Calculated properties

At the PET-MAD-S 1.6 (machine-learned potential) level, orthorhombic CaBaF$_4$ in No. 63 (remark: without LO-TO splitting) shows a top zone-centre optical mode of 521 1/cm. At the r2SCAN meta-GGA level, monoclinic Al$_4$NP$_2$As in No. 6 (remark: without LO-TO splitting) shows a top zone-centre optical mode of 623 1/cm. At the rev-vdW-DF2 level, Au2ZnGeTe4 in I-42m (remark: without LO-TO splitting) shows a top zone-centre optical mode of 189 1/cm. According to DFT (PBEsol), Cu2ZnSnS4 in P-42m (remark: without LO-TO splitting) has a top zone-centre optical mode of 320 1/cm. As measured, Cu2ZnSnS4 (I-4) has a highest zone-centre phonon of 352 cm⁻¹ (single crystal, polarised Raman scattering).